LaTaO4 in Cmc21 / r2SCAN / electronic permittivity by r2SCAN: 4.69 [lab value: LaTaO4 (monoclinic P21/c): electronic permittivity 4.63 (ceramic, 300 K, infrared reflectivity fit)]
Na4CuSc2In3ZrS12 in P21/m / r2SCAN / electronic permittivity by r2SCAN: 6.35
LiSbF6 in R-3 / r2SCAN / electronic permittivity by r2SCAN: 2.03
molybdenum oxide (MoO3) in Cc / r2SCAN / electronic permittivity by r2SCAN: 4.36 [lab value: MoO3 (Pnma): electronic permittivity 5.7]
Th2Ba2LiONF8 in I-4m2 / r2SCAN / electronic permittivity by r2SCAN: 3.22
yttrium copper iodide (YCuI4) in P4/nbm / r2SCAN / electronic permittivity by r2SCAN: 5.26
ordered NaTa0.5Nb0.5Te2 in P-6m2 / r2SCAN / electronic permittivity by r2SCAN: 13.58
ZnPb2Si2O7 in P4_2/mnm / r2SCAN / electronic permittivity by r2SCAN: 3.78
Li4Cu2SbAsS8 in P-4 / r2SCAN / electronic permittivity by r2SCAN: 6.20
NiAs-type MgTe in P63/mmc / r2SCAN / electronic permittivity by r2SCAN: 7.60
MoSeS in P-3m1 / r2SCAN / electronic permittivity by r2SCAN: 12.39
In3GaN4 in I-42m / r2SCAN / electronic permittivity by r2SCAN: 8.68